Calculated properties

SrCa(CO3)2 [Pmc21]; DFT-HSE06 (remark: with a line 91% as strong at 1125 cm⁻¹); HSE06 main Raman peak position in the region above 50 cm⁻¹ 258 1/cm
4H-silicon carbide [P63mc]; DFT-HSE06; HSE06 main Raman peak position in the region above 50 cm⁻¹ 792 1/cm; HSE06 differential Raman cross section per unit volume of the most intense peak above 50 cm⁻¹ 58.7 10⁻⁹ per cm and steradian; total Raman dS/dΩ (HSE06, non-LO modes with ω > 50 cm⁻¹) 156.9 10⁻⁹ per cm and steradian; area of the most intense Raman band as a percentage of the total spectral area (HSE06) 37 %; frequency of the highest optical mode at Γ calculated with the HSE06 hybrid functional, neglecting LO–TO splitting 943 1/cm [measured: SiC (3C (zinc blende), F-43m): highest zone-centre phonon 797.5 cm⁻¹ (292 K, FTIR reflectance)]